First-principles data

Calculations on ordered Cd₀.₁₂₅Zn₀.₈₇₅S₀.₅Se₀.₅ (P3m1, no. 156) with Stillinger-Weber (force field) yield a G_Hill of 32.83 GPa, a VRH-averaged elastic modulus E of 86.35 GPa, a C11 of 119.1 GPa, a C12 of 56.46 GPa, a C13 of 53.79 GPa and a C33 of 135.2 GPa.

Calculations on Pd₃InSnBi (R3, no. 146) with PBEsol yield a density of states within about 0.2 eV of the Fermi energy of 0.396 states/eV per atom, a G_Hill of 14.94 GPa, a VRH-averaged elastic modulus E of 42.78 GPa, a C11 of 107.2 GPa, a C12 of 91.80 GPa and a C13 of 106.6 GPa.

With HSE06, we obtain for K₂CdSnBr₆ (R3, no. 146) a calculated lowest direct bandgap of 3.045 eV.

Calculations on Pt₅In (P2/m, no. 10) with WC yield a density of states within about 0.4 eV of the Fermi energy of 0.852 states/eV per atom.

Calculations on SrSeS (Cmcm, no. 63) with LDA yield a min. optical phonon freq. at Γ (imag. as negative) of -46.80 cm^-1.

With BKS (force field), we obtain for beta-cristobalite silicon(IV) oxide (I-42d, no. 122) ((001) biaxial strain, ε = +0.8%) (remark: doubtful) an atomic volume of 17.0 Å³/atom. When unstrained SiO2 (P3221) is measured, the volume is 12.56 Å³/atom (diffraction).

With HSE06, we obtain for NiPt2Pd (P4/mmm) a calculated band gap of 0.00 eV.

With PBEsol+SOC, we obtain for TaVPt6 (Cmmm) a magnetic moment of 0.08 μ_B/atom.

With LDA, we obtain for InSbSeTe₂ (Cm, no. 8) a calculated band gap of 0.00 eV.

Calculations on CaCd₂Zn₂Te₅ (R3m, no. 160) with r2SCAN yield a hole effective mass (harmonic mean over directions) of 0.419 m0.

With r2SCAN, we obtain for cadmium metastannate (R3c, no. 161) (remark: without LO-TO splitting) a highest optical phonon frequency at Γ of 712 cm^-1.

With PBEsol, we obtain for Cu2CdGeS2Te2 (Fmm2) a θ_D^el of 237.3 K.

With r2SCAN+rVV10, we obtain for TaW₂Ru (F-43m, no. 216) a calculated band gap of 0.00 eV.

With HSE06, we obtain for Ag₂PbCdCl₆ (R3, no. 146) an atomic volume of 26.6 Å³/atom.

With HISS, we obtain for Cu2GeSe3 (Cc) a calculated lowest direct bandgap of 1.131 eV. In the lab, it shows a band gap of 0.81 eV (300 K, optical absorption edge).

With PBEsol, we obtain for PbLaKSeTe2 (Cmcm) (on the lattice of PbLaAgSeTe2) a calculated lowest direct bandgap of 0.897 eV.

Calculations on TiIr2 (Cmmm) with rVV10 (remark: doubtful: it includes the strain energy of another functional's geometry) yield a ΔH_f of -0.72 eV atom⁻¹.

With r2SCAN+D3(BJ)-ATM, we obtain for Zn2HfO4 (C2/m) (remark: without LO-TO splitting) a highest optical phonon frequency at Γ of 740 cm^-1.

Calculations on In₂AlP₂As (P3m1, no. 156) ((0001) biaxial strain, ε = +1%) with r2SCAN+D3(BJ) yield a calculated band gap of 1.38 eV.

With HSE06, we obtain for titanium(IV) oxide (Pna2₁, no. 33) a calculated lowest direct bandgap of 4.965 eV. When TiO2 (anatase, I41/amd) is measured, the smallest direct gap is 3.5 eV.

Calculations on tetragonal double perovskite strontium zinc tungstate with r2SCAN yield a calculated lowest direct bandgap of 3.651 eV.

With PBEsol, we obtain for SnZn₃Se₂Te₂ (Amm2, no. 38) a transverse wave speed c_T in a polycrystalline solid of 1.880 km/s and a θ_D^el of 209.6 K.

With HSE06, we obtain for zinc-blende AlAs (F-43m) (-0.75% biaxial strain in the (110) plane) a calculated lowest direct bandgap of 2.928 eV. Experiment gives unstrained AlAs (zincblende, F-43m) a smallest direct gap of 3.03 eV (300 K, excitonic gap, photoluminescence).

With TM, we obtain for ordered Hf₀.₇₅Zr₀.₂₅C (P-6m2, no. 187) a density of states within about 0.2 eV of the Fermi energy of 0.135 states/eV per atom.

Calculations on TiVGe (I4/mmm, no. 139) with MACE-MPA-0 (machine-learned potential) yield a K_0 of 151 GPa.

With SevenNet-l3i5 (machine-learned potential), we obtain for Sr₃In₄O₉ (R32, no. 155) an atomic volume of 15.2 Å³/atom.

With MGGAC, we obtain for V₂MnIr₂Ru (I4mm, no. 107) a density of states within about 0.4 eV of the Fermi energy of 0.765 states/eV per atom, a near-E_F spin polarization of 52.82 % and a largest on-site spin moment of 3.873 μ_B.

Calculations on strontium hafnium oxide (Cmcm, no. 63) with r2SCAN yield a min. optical phonon freq. at Γ (imag. as negative) of -76.85 cm^-1, an average high-frequency dielectric constant of 4.081 and a n_∞ (orientational average) of 2.020.

With r2SCAN, we obtain for ordered Cd₀.₂₅Mg₀.₅Zn₀.₂₅Se₀.₂₅Te₀.₇₅ (Amm2, no. 38) a calculated band gap of 1.18 eV.

With r2SCAN+SOC, we obtain for ordered Cd₀.₈Mg₀.₂S₀.₂Te₀.₈ (R3m, no. 160) an atomic volume of 32.8 Å³/atom.

With LDA (VWN), we obtain for AlB2-type CrB2 (P6/mmm) a density of states within about 0.4 eV of the Fermi energy of 0.771 states/eV per atom, a near-E_F spin polarization of 39.55 % and a largest on-site spin moment of 0.777 μ_B. In the lab, CrB2 (P6/mmm) shows an ordered moment of 0.5 μB (hexagonal C32 (AlB2-type), single crystal, for Cr, neutron scattering).

Calculations on InAl₄BP₆ (P3m1, no. 156) with GFN1-xTB (tight binding) yield a C44 of 30.26 GPa, a Hill-averaged Poisson ratio of 0.322, a calculated Vickers hardness (empirical relation) of 4.717 GPa, a longitudinal acoustic velocity (polycrystalline average) of 6.517 km/s, a transverse wave speed c_T in a polycrystalline solid of 3.342 km/s and a θ_D^el of 405.6 K.